Calculated properties

1. Ge7C (Amm2): GFN1-xTB (tight binding) (remark: without LO-TO splitting) highest phonon wavenumber at q = 0 (without LO–TO splitting) 378 cm^-1
2. NaCl-type SrO: PBEsol (remark: without LO-TO splitting) highest phonon wavenumber at q = 0 (without LO–TO splitting) 203 cm^-1; vs experiment: highest zone-centre phonon 224 cm⁻¹
3. CoIr3Sb4Se4 (R3, No. 146): SevenNet-0 (machine-learned potential) (remark: without LO-TO splitting) highest phonon wavenumber at q = 0 (without LO–TO splitting) 185 cm^-1
4. stannite-type Cu2MnSnS4, biaxially strained by +0.5% in the (110) plane: PET-OMat-S (machine-learned potential) (remark: without LO-TO splitting) highest phonon wavenumber at q = 0 (without LO–TO splitting) 314 cm^-1
5. Al3AsSb2 (Imm2): PET-OMat-S (machine-learned potential) (remark: without LO-TO splitting) highest phonon wavenumber at q = 0 (without LO–TO splitting) 334 cm^-1
6. Y3InO (Pm-3m, No. 221): BEEF-vdW (remark: without LO-TO splitting) highest phonon wavenumber at q = 0 (without LO–TO splitting) 372 cm^-1
7. LaSc2LuO6 (P3m1, No. 156): PBEsol (remark: without LO-TO splitting) highest phonon wavenumber at q = 0 (without LO–TO splitting) 645 cm^-1
8. Zr2S3Te (P3m1), +1% biaxial strain in the (0001) plane: r2SCAN+rVV10 (remark: without LO-TO splitting) highest phonon wavenumber at q = 0 (without LO–TO splitting) 322 cm^-1
9. GaAl5PAs5 (P3m1, No. 156), biaxially strained by -1.2% in the (0001) plane: r2SCAN (remark: without LO-TO splitting) highest phonon wavenumber at q = 0 (without LO–TO splitting) 448 cm^-1
10. VSn2S2Se4 (P3m1, No. 156): r2SCAN+rVV10 (remark: without LO-TO splitting) highest phonon wavenumber at q = 0 (without LO–TO splitting) 334 cm^-1
11. Y6AlGaN2 (Fm-3m, No. 225), applied [110]–[001] shear of +4.5%: HSE06 (remark: without LO-TO splitting) highest phonon wavenumber at q = 0 (without LO–TO splitting) 441 cm^-1
12. cubic Laves phase NbCo2, (001)-plane biaxial strain: +3%, cell clamped out of plane: MACE-MPA-0 (machine-learned potential) (remark: without LO-TO splitting) highest phonon wavenumber at q = 0 (without LO–TO splitting) 266 cm^-1
13. NaKInGaF6 (F-43m, No. 216): PET-OMat-S+D3(BJ) (machine-learned potential) (remark: without LO-TO splitting) highest phonon wavenumber at q = 0 (without LO–TO splitting) 512 cm^-1
14. Ba4Li3AgAs4 (Imm2), on the lattice of Ba4Li3AgP4: PBEsol (remark: without LO-TO splitting) highest phonon wavenumber at q = 0 (without LO–TO splitting) 411 cm^-1
15. LaGaSe2 (P21, No. 4), pressure: 1 GPa: HSE06 (remark: without LO-TO splitting) highest phonon wavenumber at q = 0 (without LO–TO splitting) 233 cm^-1
16. MoIrCuAl3 (P2/m, No. 10): PBEsol (remark: without LO-TO splitting) highest phonon wavenumber at q = 0 (without LO–TO splitting) 393 cm^-1